antifluorite dimagnesium carbide, (111) surface, 15.7 Å thick by BEEF-vdW -> calculated smallest valence-to-conduction band gap at the same k-point 0.634 eV
YSc4N5 (I4/m, No. 87), (100) surface, 3.6 Å thick by LDA -> calculated smallest valence-to-conduction band gap at the same k-point 0.947 eV
In4GaNAs4 (I-4, No. 82) by HSE03 -> calculated smallest valence-to-conduction band gap at the same k-point 0.215 eV
KLi2Sb, (010) film, about 14 Å thick (on the ordered crystal's own axes), with Ag for the outermost Li by HSE06 -> calculated smallest valence-to-conduction band gap at the same k-point 1.497 eV
magnesium zirconate (MgZrO3) (R-3, No. 148) by HISS -> calculated smallest valence-to-conduction band gap at the same k-point 7.204 eV
ordered GaP0.4Sb0.6 (Imm2, No. 44), (100) surface, 8.3 Å thick by sX-LDA -> calculated smallest valence-to-conduction band gap at the same k-point 1.195 eV [experiment: GaP0.4Sb0.6 (alloy, zinc blende, F-43m): band gap 1.04 eV (film, 300 K, spectroscopic ellipsometry)]
ScSe2 (C2/m) by HISS -> calculated smallest valence-to-conduction band gap at the same k-point 2.165 eV
cadmium sulfide (CdS) (P4_2/mnm, No. 136), (101) surface, 10.7 Å thick by MS2 -> calculated smallest valence-to-conduction band gap at the same k-point 1.969 eV [experiment: bulk CdS (greenockite, P63mc): band gap 2.4 eV]
La2NiZnO6 (R-3) by HSE06 -> calculated smallest valence-to-conduction band gap at the same k-point 2.581 eV
A-lanthanum oxide, (10-11) surface, 11.8 Å thick by PBEsol -> calculated smallest valence-to-conduction band gap at the same k-point 1.257 eV [experiment: La2O3 (C-form, Ia-3): optical gap 5.6 eV (film, onset of strong absorption, UV absorption edge)]
KNaPdS2 (Cmc2_1, No. 36) by LDA -> calculated smallest valence-to-conduction band gap at the same k-point 1.448 eV
Rb2NaRhBr6 (P-3m1, No. 164), (11-20) surface, 11.0 Å thick by HSE06 -> calculated smallest valence-to-conduction band gap at the same k-point 2.869 eV
magnesium sesquicarbide (Mg2C3) (Pnnm, No. 58), (100) surface, 13.2 Å thick by HSE12s -> calculated smallest valence-to-conduction band gap at the same k-point 2.025 eV
ordered Ba0.5Sr0.5Te (R-3m, No. 166), (11-20) surface, 9.6 Å thick by HSE06 -> calculated smallest valence-to-conduction band gap at the same k-point 2.561 eV
K2Na2ThO4 (C2/m), (001) surface, 14.2 Å film by r2SCAN -> calculated smallest valence-to-conduction band gap at the same k-point 2.081 eV
Al3As2Sb (P6_3mc, No. 186), (10-10) surface, 7.1 Å thick by HSE12s -> calculated smallest valence-to-conduction band gap at the same k-point 1.644 eV